Calculations on tetragonal AgHg2AlS4 in I-42m, tetragonal with DFT (PBEsol) yield a conduction-band effective mass of 0.09 m₀.
With DFT (PBEsol), we obtain for trigonal ordered GaP0.5As0.5 in P3m1, trigonal (remark: without LO-TO splitting) a highest Γ-point phonon frequency of 365 cm-1.
With hybrid DFT (HSE06), we obtain for orthorhombic ScTiNi in Pnma, orthorhombic a calculated band gap of 0.00 eV.
With MS-PBEl, we obtain for trigonal TiCo2IrSi5 in P3m1, trigonal (biaxially strained by -0.5% in the (0001) plane) a mean atomic volume of 13.9 Å^3/atom.
With PET-MAD-S 1.6 (machine-learned potential), we obtain for Mg2PdH4 in I4/mmm a mean atomic volume of 9.0 Å^3/atom.
With rMS-RPBEl, we obtain for trigonal Ti2SiMoC4 in P3m1, trigonal ((0001)-plane biaxial strain: -3%, cell clamped out of plane) a near-Fermi-level density of states (DOS, window half-width ≈ 0.4 eV) of 0.342 states/eV per atom.
With HSE06+D3, we obtain for C7H7BrN2S in P-1 a calculated smallest valence-to-conduction band gap at the same k-point of 4.419 eV.
With PET-OMat-S (machine-learned potential), we obtain for trigonal Mo2TiSi2C5 in P3m1, trigonal a Hill-averaged shear modulus G_H of 54.43 GPa, a VRH Young's modulus of 148.9 GPa, an elastic stiffness c11 of 282.1 GPa, an elastic stiffness c12 of 123.4 GPa, an elastic stiffness c13 of 129.7 GPa and an elastic stiffness c33 of 369.7 GPa.
With DFT (PBEsol), we obtain for orthorhombic HgSn3TeSe3 in Amm2, orthorhombic (with the lattice vectors of PbSn3TeSe3) a near-Fermi-level density of states (DOS, window half-width ≈ 0.2 eV) of 0.325 states/eV per atom.
Calculations on trigonal Th2ZrO6 in P-3m1, trigonal with DFT (PBEsol) (remark: doubtful) yield an orientationally averaged effective hole mass (harmonic average) of 1.768 m₀.
With PET-OMat-S (machine-learned potential), we obtain for monoclinic Sn3Pb4SeTe6 in C2/m, monoclinic a Hill-averaged shear modulus G_H of 18.19 GPa, a VRH Young's modulus of 47.26 GPa, a Poisson's ratio (Hill) of 0.299, a longitudinal sound velocity v_l (polycrystalline) of 2.981 km/s, a transverse acoustic velocity v_T in polycrystalline form of 1.595 km/s and a Debye temperature Θ_D from the average sound velocity of 164.2 K.
With hybrid DFT (HSE06), we obtain for rhombohedral KUF6 in R-3, rhombohedral a calculated band gap of 4.34 eV.
With MACE-MPA-0 (machine-learned potential), we obtain for cubic Cu4As6N12O in I-43m, cubic an E_f of 0.47 eV/atom.
Calculations on LaRuPtSi2 in P4/nmm with SevenNet-l3i5 (machine-learned potential) yield an elastic stiffness c44 of 38.96 GPa, a Poisson's ratio (Hill) of 0.363, a longitudinal sound velocity v_l (polycrystalline) of 4.759 km/s, a transverse acoustic velocity v_T in polycrystalline form of 2.208 km/s and a Debye temperature Θ_D from the average sound velocity of 281.8 K.
With hybrid DFT (HSE06), we obtain for Y4Ti3O12 in R-3 a calculated band gap of 4.46 eV.
With DFT (r2SCAN), we obtain for Ru4CoAu4 in I4/mmm (-1.2% biaxial strain in the (100) plane) a total magnetic moment per atom of 0.56 Bohr magnetons per atom.
With hybrid DFT (HSE06), we obtain for tetragonal Y2AuPd3 in P4mm, tetragonal a mean atomic volume of 19.6 Å^3/atom.
With PET-MAD-S 1.6 (machine-learned potential), we obtain for tetragonal Y2TaNbSn2 in P-4m2, tetragonal a mean atomic volume of 24.0 Å^3/atom.
Calculations on Bi2Se2Te in R3m (+2% biaxial strain in the (0001) plane) with GFN1-xTB (tight binding) yield an E_strained − E_unstrained of 4.132 meV/atom and an average in-plane stress (tensile positive) of 1.218 GPa.
With DFT (r2SCAN), we obtain for orthorhombic LaScO3 (lanthanum scandate) in Imma, orthorhombic a Hill-averaged shear modulus G_H of 82.01 GPa, a VRH Young's modulus of 210.6 GPa, a Poisson's ratio (Hill) of 0.284, a longitudinal sound velocity v_l (polycrystalline) of 6.870 km/s and a transverse acoustic velocity v_T in polycrystalline form of 3.774 km/s.
Calculations on cubic TaRuCoGa in F-43m, cubic (biaxially strained by +2% in the (111) plane) with DFT (PBEsol) yield a calculated band gap of 0.00 eV.
With PET-OMat-S (machine-learned potential), we obtain for cubic MoCr4Al in F-43m, cubic a longitudinal sound velocity v_l (polycrystalline) of 6.975 km/s, a transverse acoustic velocity v_T in polycrystalline form of 3.587 km/s and a Debye temperature Θ_D from the average sound velocity of 509.9 K.
Calculations on UFe2Ge2 in I4/mmm with DFT (r2SCAN) (remark: doubtful) yield a near-Fermi-level density of states (DOS, window half-width ≈ 0.4 eV) of 0.800 states/eV per atom, a spin polarization near the Fermi level of -57.34 % and a maximum local spin moment of 2.751 Bohr magnetons.
With optB88-vdW+SOC, we obtain for tetragonal Ti2Co in I4/mmm, tetragonal (uniaxial strain ε = +2.4% along [110]) a near-Fermi-level density of states (DOS, window half-width ≈ 0.2 eV) of 0.892 states/eV per atom, a maximum local spin moment of 0.295 Bohr magnetons and a magnitude of the largest atomic orbital magnetic moment of 0.010 Bohr magnetons.
With DFT (LDA), we obtain for cubic CaGeSe2 in Fd-3m, cubic an orientationally averaged effective hole mass (harmonic average) of 0.862 m₀, a Hill-averaged shear modulus G_H of 38.88 GPa, a VRH Young's modulus of 96.71 GPa, an elastic stiffness c11 of 158.3 GPa and an elastic stiffness c12 of 15.23 GPa.
As measured, unstrained YNbO4 (C2/c) has a band gap of 4.1 eV (powder, absorption edge and luminescence excitation). With TASK, we obtain for M-yttrium niobate (biaxially strained by -0.75% in the (010) plane) a calculated band gap of 4.66 eV.
With N12, we obtain for rhombohedral KHF2 (potassium hydrogen difluoride) in R-3m, rhombohedral a Hill-averaged shear modulus G_H of 6.23 GPa, a VRH Young's modulus of 17.11 GPa, a Poisson's ratio (Hill) of 0.373, a longitudinal sound velocity v_l (polycrystalline) of 4.013 km/s and a transverse acoustic velocity v_T in polycrystalline form of 1.806 km/s.
With DFT (r2SCAN), we obtain for tetragonal NpSi3 in P4/mmm, tetragonal (biaxially strained by +0.8% in the (001) plane) a total magnetic moment per atom of 0.00 Bohr magnetons per atom.
With MACE-MPA-0 (machine-learned potential), we obtain for In5GaTe8 in I-4 a mean atomic volume of 33.6 Å^3/atom.
As measured, Lu2V2O7 (Fd-3m) at ambient pressure has an ordered moment of 0.95 μB (powder, for V, 5 K, SQUID saturation moment per V). With DFT (PBEsol), we obtain for pyrochlore Lu2V2O7 (6 GPa) a spin polarization near the Fermi level of 97.45 % and a maximum local spin moment of 0.993 Bohr magnetons.
Experimentally, unstrained Al2O3 (hR10, R-3c) has a band gap of 8.7 eV (ceramic, >99% purity). With DD-r²SCANH, we obtain for θ-aluminum oxide (+1.12% [100]/[010] shear strain) a calculated smallest valence-to-conduction band gap at the same k-point of 8.766 eV.
With DFT (LDA), we obtain for a 2D slab of SnMoS4 a valence band maximum below the vacuum level of 6.10 eV.